Simulation summary

According to r2SCAN meta-GGA, Pd9CuBi2 in P4/mmm has an atomic volume of 16 Å3/atom. At the r2SCAN+rVV10 level, Ta<sub>2</sub>Sb<sub>2</sub>S<sub>7</sub> in Imm2, no. 44 shows an atomic volume of 25 Å3/atom. According to r2SCAN meta-GGA, SrCu<sub>2</sub>InS<sub>4</sub> in I-42m, no. 121 has an atomic volume of 21 Å3/atom. According to r2SCAN+rVV10, FrAuBr<sub>3</sub> in I4/mmm, no. 139 has an atomic volume of 34 Å3/atom. At the r2SCAN meta-GGA level, Cs<sub>2</sub>TmTe<sub>3</sub>O<sub>12</sub> in R-3m, no. 166 shows an atomic volume of 16 Å3/atom. At the r2SCAN+rVV10 level, La<sub>2</sub>PdAs in Cmcm, no. 63 shows an atomic volume of 28 Å3/atom. According to r2SCAN meta-GGA, HfPd<sub>6</sub>Te in P4/mmm, no. 123 has an atomic volume of 16 Å3/atom. According to r2SCAN+U, LiNiAmF6 in P-31c has an atomic volume of 13 Å3/atom. According to r2SCAN meta-GGA, K2MgRh2O6 in R-3 has an atomic volume of 13 Å3/atom. According to r2SCAN+rVV10, Ag<sub>2</sub>PbCl<sub>6</sub> in C2/c, no. 15 has an atomic volume of 25 Å3/atom. According to r2SCAN meta-GGA, Y<sub>2</sub>MgCu<sub>2</sub> in C2/c, no. 15 has an atomic volume of 21 Å3/atom. Experiment gives Y2MgCu2 (P4/mbm) a volume of 21.76 Å³/atom (diffraction). According to r2SCAN meta-GGA, YPt2Au in I-4m2 has an atomic volume of 18 Å3/atom. At the r2SCAN+rVV10 level, LiPbSeI in R3m, no. 160 shows an atomic volume of 28 Å3/atom. At the r2SCAN meta-GGA level, NbPd<sub>3</sub>Al<sub>2</sub> in P4/mmm, no. 123 shows an atomic volume of 15 Å3/atom. According to r2SCAN meta-GGA, TmMn<sub>4</sub>Al<sub>8</sub> in I4/mmm, no. 139 has an atomic volume of 15 Å3/atom. According to r2SCAN meta-GGA, YPt<sub>6</sub>Cu<sub>6</sub> in Immm, no. 71 has an atomic volume of 14 Å3/atom.